Calculated properties

PET-OMAD-S (machine-learned potential) predicts that ZrHfN2 in R-3m (remark: without LO-TO splitting) has an ω_max(Γ) of 559 1/cm.
PET-OMAD-S (machine-learned potential) gives wurtzite cadmium sulphide in P63mc (at 3 GPa) (remark: without LO-TO splitting) an ω_max(Γ) of 317 1/cm. Measurements on CdS (F-43m) find a highest zone-centre phonon of 246 cm⁻¹ (film, 4.1 nm, 100 K, in situ resonant Raman).
DFT (PBEsol) predicts that AgCu2In in P-6m2 (remark: without LO-TO splitting) has an ω_max(Γ) of 270 1/cm.
DFT (PBEsol) predicts that niggliite (PtSn) (at 2 GPa) (remark: without LO-TO splitting) has an ω_max(Γ) of 195 1/cm.
PET-OMat-S+D3(BJ) (machine-learned potential) predicts that InAl2P2As in I-4m2 (remark: without LO-TO splitting) has an ω_max(Γ) of 425 1/cm.
PET-OMAD-S (machine-learned potential) gives orthorhombic dicalcium silicide (remark: without LO-TO splitting) an ω_max(Γ) of 263 1/cm.
DFT (PBEsol) gives HfNbC2 in P4/mmm (remark: without LO-TO splitting) an ω_max(Γ) of 634 1/cm.
DFT (r2SCAN) predicts that MoAg in Pmma (remark: without LO-TO splitting) has an ω_max(Γ) of 204 1/cm.
DFT (PBEsol) gives Cu3Au-type PtCu3 ((111) biaxial strain, ε = -0.75%) (remark: without LO-TO splitting) an ω_max(Γ) of 247 1/cm.
PET-OMAD-S (machine-learned potential) predicts that TiMo2Al in P4/mmm (remark: without LO-TO splitting) has an ω_max(Γ) of 362 1/cm.
DFT (LDA) gives fcc scandium dihydride (remark: without LO-TO splitting) an ω_max(Γ) of 1231 1/cm.
DFT (PBEsol) gives CaMg2Bi2 in P-3m1 (remark: without LO-TO splitting) an ω_max(Γ) of 233 1/cm.
DFT (PBEsol) gives MgCd2S3 in I-4m2 (remark: without LO-TO splitting) an ω_max(Γ) of 347 1/cm.
DFT (PBEsol) predicts that antifluorite lithium sulphide (remark: without LO-TO splitting) has an ω_max(Γ) of 386 1/cm. Experimentally, it has a highest zone-centre phonon of 373 cm⁻¹ (powder, Raman spectroscopy).
AM05 gives rutile stannic oxide (uniaxially strained by -1% along [001]) (remark: without LO-TO splitting) an ω_max(Γ) of 718 1/cm. Experimentally, unstrained SnO2 (rutile, P42/mnm) has a highest zone-centre phonon of 776 cm⁻¹ (single crystal, B2g, Raman).
DFT (PBEsol) gives cubic antiperovskite Ca3NSb (remark: without LO-TO splitting) an ω_max(Γ) of 319 1/cm.